Calculated properties

Calculations on LaGa2 (P6/mmm) with GGA-PBEsol (remark: without LO-TO splitting) yield an ω_max(Γ) of 247 cm⁻¹.

Calculations on zinc-blende InP (F-43m) (-1% uniaxial strain along [111]) with DFT-LDA (remark: without LO-TO splitting) yield an ω_max(Γ) of 313 cm⁻¹. As measured, unstrained InP (zinc blende (B3), F-43m) has a highest zone-centre phonon of 306.9 cm⁻¹ (confocal micro-Raman).

With PET-OMAD-S (machine-learned potential), we obtain for CdHgTe2 (P3m1) (remark: without LO-TO splitting) an ω_max(Γ) of 143 cm⁻¹.

With GGA-PBEsol, we obtain for BiRbS2 (R-3m) (remark: without LO-TO splitting) an ω_max(Γ) of 250 cm⁻¹.